Simulation summary

formula	space group	system	theory	remark	net magnetic moment [μB/atom]	measured
TiVO4	P-42_1m	(100)-plane biaxial strain: +3%	PBEsol	-	0.2	-
ordered Zr0.5Ti0.5Cu	P4mm	-	PBE	-	0.2	-
NdAuPb	P-3m1	-	r2SCAN+D3(BJ)	-	1.3	-
MnTe	Fm-3m	-	PBE	not the ground state	2.2	-
L12 Pd3Fe	Pm-3m	-	revPBE	-	1.1	net moment 1.1 μB/atom (reduced to 0 K, by magnetic induction measurements)
PtFe3SiS2	R-3m	-	PBEsol	-	0.8	-
Re2CoGa	Fm-3m	-	PBEsol	-	0.3	-
LiCoPbO4	Imma	-	PBE+U	-	0.0	-
K4Co8Sn	C2/m	-	PBE	-	1.1	-
Fe2IrPd3Ni2	Pmmm	-	optB88-vdW	-	1.1	-
Co2AgCu2	R-3m	+2.4% biaxial strain in the (0001) plane	r2SCAN	-	0.7	-
RuAg	Cmmm	-	PBEsol	-	0.2	-